Simulation summary

At the hybrid DFT (HSE06) level, YNaAsBr [R3m, rhombohedral] (+2% biaxial strain in the (0001) plane, other dimensions held) shows a calculated band gap Eg of 2.92 eV.
At the HSE06@PBE level, α-trisilicon tetranitride (-0.8% uniaxial strain along [11-20]) shows a calculated band gap Eg of 6.13 eV. In experiments on unstrained Si3N4 (P31c), the optical gap is 5.6 eV (powder, diffuse reflectance edge).
At the DFT-LDA level, CdSc2S4 [Ama2] shows a calculated band gap Eg of 1.66 eV. In experiments on CdSc2S4 (spinel, Fd-3m), the optical gap is 2.3 eV (optical absorption).
According to DFT (r2SCAN), AlGa2N3 [P3m1, trigonal] (+3% biaxial strain in the (0001) plane, other dimensions held) has a calculated band gap Eg of 2.48 eV. Experiment gives AlGa2N3 (alloy, P63mc) a band gap of 4.09 eV (film, photoluminescence peak).
According to hybrid DFT (HSE06), ScZnAlO4 [R3m] (+2% biaxial strain in the (0001) plane, other dimensions held) has a calculated band gap Eg of 4.94 eV.
According to HSE06@PBE, LaAgO2 [R-3m, rhombohedral] (on the lattice of KLaO2) has a calculated band gap Eg of 2.47 eV.
According to DFT (PBEsol), Ga3PSb2 [I-4m2, tetragonal] (on the lattice of Ga3AsSb2) has a calculated band gap Eg of 0.00 eV.
At the DFT-LDA level, Ca3SiSe [Imma, orthorhombic] (-3% biaxial strain in the (001) plane) shows a calculated band gap Eg of 0.20 eV.
At the hybrid DFT (HSE06) level, TiPbO4 [Cmmm, orthorhombic] (-1.2% biaxial strain in the (001) plane) shows a calculated band gap Eg of 2.54 eV.
According to GW (G0W0@PBE), AlGaN2 [P3m1, trigonal] has a calculated band gap Eg of 4.53 eV.
According to PBE+D3, bayerite (H3AlO3) (-1% biaxial strain in the (100) plane) has a calculated band gap Eg of 5.71 eV.
According to GW (G0W0@PBE), B1 common salt has a calculated band gap Eg of 8.12 eV. In the lab, it shows a band gap of 8.8 eV (cubic).
According to HSE06@PBE, In3Ga3WO12 [R3] (+1% biaxial strain in the (0001) plane) has a calculated band gap Eg of 3.35 eV.
At the PBE+U level, H4CuO2Cl2 [C2/m, monoclinic] (remark: not the ground state) shows a calculated band gap Eg of 1.68 eV.
According to HSE06@PBE, GeYSb3Te7 [P3m1, trigonal] has a calculated band gap Eg of 0.63 eV.
At the DFT-LDA level, HgCdMg4As4 [Pm, monoclinic] (remark: doubtful: the gap is so narrow that the bands may be crossed or inverted) shows a calculated band gap Eg of 0.07 eV.
According to PBE0@PBE, Sn2S3Se [P21/m, monoclinic] (-2.25% biaxial strain in the (001) plane, other dimensions held) has a calculated band gap Eg of 2.09 eV.
According to DFT (PBEsol), HfZr2Nb2N5 [Immm] (+3% biaxial strain in the (001) plane, other dimensions held) has a calculated band gap Eg of 0.00 eV.
At the DFT (PBE) level, AuMg5 [R32, rhombohedral] shows a calculated band gap Eg of 0.00 eV.
At the DFT (PBEsol) level, zincblende cadmium monosulfide [F-43m, cubic] (+4.5% shear strain between [001] and [110]) shows a calculated band gap Eg of 0.88 eV. In the lab, unstrained CdS (zincblende, F-43m) shows a band gap of 2.4 eV (300 K, direct).
At the DFT (PBEsol) level, Si [C2/m] (remark: doubtful: the gap is so narrow that the bands may be crossed or inverted) shows a calculated band gap Eg of 0.14 eV. When Si (diamond cubic, Fd-3m) is measured, the band gap is 1.12 eV (300 K, absorptance spectroscopy with Tauc analysis).
According to r2SCANh, HfGe2SiO8 [Pm, monoclinic] (+0.8% biaxial strain in the (001) plane) has a calculated band gap Eg of 3.41 eV.
According to hybrid DFT (HSE06), GaYN2 [P3m1, trigonal] (-1.2% biaxial strain in the (0001) plane) has a calculated band gap Eg of 2.18 eV.
At the DFT-LDA level, Al2PAs [R3m] (at 4 GPa) shows a calculated band gap Eg of 1.22 eV.